Simulation summary

[G₀W₀@r2SCAN] hafnium dinitride (P6₃/mmc, hexagonal), start: r²SCAN: minimum direct gap from r²SCAN-based G₀W₀ = 2.58 eV, G₀W₀/r²SCAN gap difference E_g(direct) − E_g(fundamental) = 0.08 eV
[G₀W₀@r2SCAN] potassium fluorogermanate (Fm-3m, cubic), start: r²SCAN: minimum direct gap from r²SCAN-based G₀W₀ = 11.72 eV, G₀W₀/r²SCAN gap difference E_g(direct) − E_g(fundamental) = 0.00 eV
[G₀W₀@r2SCAN] rubidium tetrafluoroborate (R3m, rhombohedral), start: r²SCAN: minimum direct gap from r²SCAN-based G₀W₀ = 13.42 eV, G₀W₀/r²SCAN gap difference E_g(direct) − E_g(fundamental) = 0.15 eV
[G₀W₀@r2SCAN] NaLi₂AlF₆ (R3, rhombohedral), start: r²SCAN: minimum direct gap from r²SCAN-based G₀W₀ = 13.54 eV, G₀W₀/r²SCAN gap difference E_g(direct) − E_g(fundamental) = 0.11 eV
[G₀W₀@r2SCAN] LaAuO (P4/nmm, tetragonal), start: r²SCAN: minimum direct gap from r²SCAN-based G₀W₀ = 1.19 eV, G₀W₀/r²SCAN gap difference E_g(direct) − E_g(fundamental) = 0.60 eV
[G₀W₀@r2SCAN] Al₃RhO₆ (R3, rhombohedral), start: r²SCAN: minimum direct gap from r²SCAN-based G₀W₀ = 4.93 eV, G₀W₀/r²SCAN gap difference E_g(direct) − E_g(fundamental) = 0.01 eV
[G₀W₀@r2SCAN] Ba3O(CO4) (I4/mcm): minimum direct gap from r²SCAN-based G₀W₀ = 5.98 eV, G₀W₀/r²SCAN gap difference E_g(direct) − E_g(fundamental) = 0.00 eV
[G₀W₀@r2SCAN] K2NiF4-type Ba₂ZrO₄, start: r²SCAN: minimum direct gap from r²SCAN-based G₀W₀ = 5.38 eV, G₀W₀/r²SCAN gap difference E_g(direct) − E_g(fundamental) = 0.18 eV
[G₀W₀@r2SCAN] neodymium niobate (C2/c, monoclinic) (remark: 4f levels left out): minimum direct gap from r²SCAN-based G₀W₀ = 5.89 eV, G₀W₀/r²SCAN gap difference E_g(direct) − E_g(fundamental) = 0.06 eV
[G₀W₀@r2SCAN] La₂ThGeSe₃ (Cc, monoclinic), start: r²SCAN: minimum direct gap from r²SCAN-based G₀W₀ = 0.78 eV, G₀W₀/r²SCAN gap difference E_g(direct) − E_g(fundamental) = 0.14 eV
[G₀W₀@r2SCAN] MgAl₂Se₄ (R-3m, rhombohedral): minimum direct gap from r²SCAN-based G₀W₀ = 2.88 eV, G₀W₀/r²SCAN gap difference E_g(direct) − E_g(fundamental) = 0.00 eV
[G₀W₀@r2SCAN] zinc-blende ZnSe: minimum direct gap from r²SCAN-based G₀W₀ = 2.83 eV, G₀W₀/r²SCAN gap difference E_g(direct) − E_g(fundamental) = 0.00 eV [observed: band gap = 2.58 eV (sphalerite, at Γ)]
[G₀W₀@r2SCAN] Ca₃YSb₃ (R3c, rhombohedral), start: r²SCAN: minimum direct gap from r²SCAN-based G₀W₀ = 1.35 eV, G₀W₀/r²SCAN gap difference E_g(direct) − E_g(fundamental) = 0.45 eV
[G₀W₀@r2SCAN] Rb2In2H3 (C2/m), start: r²SCAN: minimum direct gap from r²SCAN-based G₀W₀ = 1.30 eV, G₀W₀/r²SCAN gap difference E_g(direct) − E_g(fundamental) = 0.06 eV
[G₀W₀@r2SCAN] RbCl (Pm-3m): minimum direct gap from r²SCAN-based G₀W₀ = 8.41 eV, G₀W₀/r²SCAN gap difference E_g(direct) − E_g(fundamental) = 0.09 eV [observed: RbCl (rocksalt, Fm-3m): band gap = 8.2 eV (80 K, direct, Γ15(3/2)-Γ1 interband threshold, optical absorption)]
[G₀W₀@r2SCAN] delafossite AgAlO2 (R-3m), start: r²SCAN: minimum direct gap from r²SCAN-based G₀W₀ = 4.15 eV, G₀W₀/r²SCAN gap difference E_g(direct) − E_g(fundamental) = 1.16 eV
[G₀W₀@r2SCAN] RbLuSe₂ (R-3m, rhombohedral): minimum direct gap from r²SCAN-based G₀W₀ = 4.33 eV, G₀W₀/r²SCAN gap difference E_g(direct) − E_g(fundamental) = 0.78 eV
[G₀W₀@r2SCAN] M'-lutetium tantalate: minimum direct gap from r²SCAN-based G₀W₀ = 6.71 eV, G₀W₀/r²SCAN gap difference E_g(direct) − E_g(fundamental) = 0.35 eV
[G₀W₀@r2SCAN] Hf3Pt4Sb4 (I-42m), start: r²SCAN: minimum direct gap from r²SCAN-based G₀W₀ = 1.71 eV, G₀W₀/r²SCAN gap difference E_g(direct) − E_g(fundamental) = 0.48 eV
[G₀W₀@r2SCAN] Rb2MgCdBr6 (P4/m), start: r²SCAN: minimum direct gap from r²SCAN-based G₀W₀ = 4.76 eV, G₀W₀/r²SCAN gap difference E_g(direct) − E_g(fundamental) = 0.26 eV
[G₀W₀@r2SCAN] double perovskite Ba₂CaTeO₆, start: r²SCAN: minimum direct gap from r²SCAN-based G₀W₀ = 5.96 eV, G₀W₀/r²SCAN gap difference E_g(direct) − E_g(fundamental) = 0.00 eV
[G₀W₀@r2SCAN] BaHf₂O₅ (Cmmm, orthorhombic): minimum direct gap from r²SCAN-based G₀W₀ = 5.61 eV, G₀W₀/r²SCAN gap difference E_g(direct) − E_g(fundamental) = 0.28 eV
[G₀W₀@r2SCAN] silicon dioxide (I4/m, tetragonal), start: r²SCAN: minimum direct gap from r²SCAN-based G₀W₀ = 9.75 eV, G₀W₀/r²SCAN gap difference E_g(direct) − E_g(fundamental) = 0.00 eV [observed: SiO2 (P42/mnm): optical gap = 8.75 eV (single crystal, 290 K, optical absorption threshold)]
[G₀W₀@r2SCAN] CsLiWS₄ (I-4, tetragonal), start: r²SCAN: minimum direct gap from r²SCAN-based G₀W₀ = 3.73 eV, G₀W₀/r²SCAN gap difference E_g(direct) − E_g(fundamental) = 0.12 eV
[G₀W₀@r2SCAN] LuAcS3 (Cmcm), start: r²SCAN: minimum direct gap from r²SCAN-based G₀W₀ = 2.66 eV, G₀W₀/r²SCAN gap difference E_g(direct) − E_g(fundamental) = 0.50 eV
[G₀W₀@r2SCAN] Mg₂ZrBr₆ (P3m1, trigonal), start: r²SCAN: minimum direct gap from r²SCAN-based G₀W₀ = 1.89 eV, G₀W₀/r²SCAN gap difference E_g(direct) − E_g(fundamental) = 0.10 eV
[G₀W₀@r2SCAN] Ca₄NH₅ (Immm, orthorhombic): minimum direct gap from r²SCAN-based G₀W₀ = 3.07 eV, G₀W₀/r²SCAN gap difference E_g(direct) − E_g(fundamental) = 0.03 eV
[G₀W₀@r2SCAN] Li₂BaSnS₄ (I-42m, tetragonal), start: r²SCAN: minimum direct gap from r²SCAN-based G₀W₀ = 4.33 eV, G₀W₀/r²SCAN gap difference E_g(direct) − E_g(fundamental) = 0.00 eV [observed: band gap = 3.07 eV (powder)]
[G₀W₀@r2SCAN] PbFCl-type calcium bromide fluoride, start: r²SCAN: minimum direct gap from r²SCAN-based G₀W₀ = 8.11 eV, G₀W₀/r²SCAN gap difference E_g(direct) − E_g(fundamental) = 0.03 eV
[G₀W₀@r2SCAN] SiAs₂S₅ (C2, monoclinic), start: r²SCAN: minimum direct gap from r²SCAN-based G₀W₀ = 4.20 eV, G₀W₀/r²SCAN gap difference E_g(direct) − E_g(fundamental) = 0.21 eV
[G₀W₀@r2SCAN] MgF₂·4H₂O (C2/m, monoclinic): minimum direct gap from r²SCAN-based G₀W₀ = 10.32 eV, G₀W₀/r²SCAN gap difference E_g(direct) − E_g(fundamental) = 0.00 eV
[G₀W₀@r2SCAN] ZrOSe (P4/nmm, tetragonal): minimum direct gap from r²SCAN-based G₀W₀ = 1.59 eV, G₀W₀/r²SCAN gap difference E_g(direct) − E_g(fundamental) = 0.00 eV